Calculated properties

formula  symmetry  case  experimental value  functional  remark  result
wolframite-type GaTaO4  P2/c  -2.4% biaxial strain in the (001) plane  unstrained GaTaO4 (P2/c): band gap 4.61 eV (powder, diffuse reflectance)  evGW@r2SCAN  -  computed bandgap energy 5.98 eV
Ga5Sb3Te3  No. 25  -  -  DFT-PBEsol  without LO-TO splitting  ω_max(Γ) 225 cm⁻¹
Ni3Ag  Pm-3m  on the lattice of Ni3In  -  DFT-HSE06  -  lowest ω_opt(Γ) (< 0 if imaginary) 140.4 cm⁻¹
zinc blende CdSe  -  +1.5% uniaxial strain along [110]  unstrained CdSe (zincblende, F-43m): density 5.74 g/cm³ (300 K)  DFT-HSE06  -  theoretical density 5.458 g/cm³; mean nearest-neighbor separation 2.662 Å; shortest Cd–neighbor distance in the first coordination shell 2.662 Å; maximum distance from Cd to its first-shell neighbors 2.667 Å; average transverse strain -0.522 %
TiNiGe  No. 62  -  -  DFT (LDA)  -  volume 13.1 Å³ per atom
Y2HfO5  No. 63  -  -  r2SCAN+rVV10  doubtful: it includes the strain energy of another functional's geometry  formation energy -3.87 eV/atom
ordered In0.8Ga0.2As0.4Sb0.6  No. 160  -  -  DFT-PBEsol  -  elastic stiffness constant C44 21.08 GPa; Poisson's ratio from the Hill-averaged bulk and shear moduli 0.295; empirical Vickers hardness estimate 3.462 GPa; longitudinal acoustic velocity (polycrystalline average) 3.747 km s⁻¹; aggregate shear-wave velocity VS 2.019 km s⁻¹; elastic Debye temperature θD 214.0 K
Mg3Sc2Rh  No. 123  -  -  MACE-MPA-0 (machine-learned potential)  -  lowest ω_opt(Γ) (< 0 if imaginary) 84.79 cm⁻¹
MgIn2SnAs4  No. 121  +1.5% biaxial strain in the (001) plane, other dimensions held  -  CHGNet 0.3.0 (machine-learned potential)  without LO-TO splitting  ω_max(Γ) 214 cm⁻¹
Cu2GaAlSe2S2  P1  -  -  DFT-r2SCAN  -  formation energy -0.76 eV/atom
CdHg2In3Sb3O3  Cm  -  -  MACE-MPA-0 (machine-learned potential)  -  bulk elastic modulus 23 GPa
Cs2CaCdSb2  No. 115  -  -  PET-OMAD-S (machine-learned potential)  -  elastic stiffness constant C44 6.76 GPa; Poisson's ratio from the Hill-averaged bulk and shear moduli 0.272; longitudinal acoustic velocity (polycrystalline average) 2.544 km s⁻¹; aggregate shear-wave velocity VS 1.423 km s⁻¹; elastic Debye temperature θD 140.7 K
NaLiSe  No. 129  -  -  DFT-r2SCAN  -  volume 19.9 Å³ per atom
TiRhPdCu  No. 47  -  -  PET-OMAD-S (machine-learned potential)  -  volume 13.5 Å³ per atom
CrAu5  No. 65  -  -  MACE-MPA-0 (machine-learned potential)  -  volume 17.8 Å³ per atom
Cd7S4Se3  No. 44  -  -  DFT-PBEsol  -  computed bandgap energy 0.72 eV
La7In  No. 225  +1.5% uniaxial strain along [110]  -  PET-MAD-S 1.6 (machine-learned potential)  doubtful: this method may have relaxed the cell to another structure than the given one; without LO-TO splitting  ω_max(Γ) 96 cm⁻¹
In2B3P5  Imm2  -  -  PET-OMAD-S (machine-learned potential)  without LO-TO splitting  ω_max(Γ) 725 cm⁻¹
BeBiO3  No. 146  -  -  DFT-PBEsol  -  volume 12.6 Å³ per atom
Ca4YScS6  No. 12  on the lattice of Ca4YScSe6  -  DFT-r2SCAN  -  density of states N(E) averaged over approximately EF ± 0.4 eV 0.424 states/eV per atom
Cd5ZnSe3Te3  No. 156  -  -  TASK  -  mh* (harmonic average over directions) 0.364 m0
Al3GaSb2Bi2  Fmm2  -  -  DFT-r2SCAN  -  volume 30.7 Å³ per atom
WMoVCrC2  No. 99  -  -  DFT-PBEsol  -  formation energy -0.12 eV/atom
TiRhNi2  No. 139  -  -  PBEsol+SOC  -  net magnetization 0.19 μ_B/atom